Within DFT (PBE), Li2BiAsF12 (P-1) (+0.5% uniaxial strain along [001]) is found to have an a-axis length of 5.280 Å, a b lattice parameter of 5.491 Å, a unit cell dimension c of 9.204 Å, a density ρ of 3.920 g/cm3, a nearest-neighbor distance averaged over all atoms of 1.914 Å and a distance from lithium to the closest atom in its first coordination shell of 2.007 Å.
tetragonal RuNiIrAl2 (I4mm) was studied in DFT (PBE), where its density ρ equals 9.973 g/cm3, its nearest-neighbor distance averaged over all atoms equals 2.484 Å, its a-axis length equals 3.019 Å, its unit cell dimension c equals 14.83 Å and its ⟨dNN⟩ (Ir site, 14-fold coordination) equals 2.822 Å.
Within MACE-MPA-0 (machine-learned potential), orthorhombic Mn6Pt5Cu (Pmmm) ((010)-plane biaxial strain: -2.4%, cell clamped out of plane) is found to have a strain energy of 19.24 meV/atom and a ⟨σ∥⟩ (tension positive) of -9.022 GPa.
orthorhombic PtPdGe2 (Pmc2_1) was studied in DFT (r2SCAN), where its density ρ equals 11.37 g/cm3, its nearest-neighbor distance averaged over all atoms equals 2.489 Å, its a-axis length equals 3.650 Å, its b lattice parameter equals 6.203 Å, its unit cell dimension c equals 5.762 Å and its ⟨dNN⟩ (Pt site, 10-fold coordination) equals 2.748 Å.
cubic barium zirconium oxide was studied in DFT (PBE), where its V/N equals 15.2 Å3/atom. As measured, it has a volume of 14.73 Å³/atom (diffraction).
Within DFT (PBEsol), ScNi3 (Pm-3m) is found to have a near-Fermi-level density of states (DOS, window half-width ≈ 0.2 eV) of 0.964 states/eV per atom, a mean Fermi velocity ⟨vF⟩ of 2.159 10⁵ m/s, a spin polarisation in the vicinity of the Fermi level of -42.68 %, a G_VRH of 79.10 GPa, an aggregate Young's modulus Y (VRH) of 204.6 GPa and a second-order elastic constant C11 of 238.9 GPa.
Within DFT (PBE), rhombohedral In2AlGaO6 (R3) is found to have a theoretical band-gap energy of 1.85 eV.
orthorhombic Ge7Si (Pmn2_1) was studied in DFT (PBEsol), where its Debye temperature (elastic) equals 363.0 K.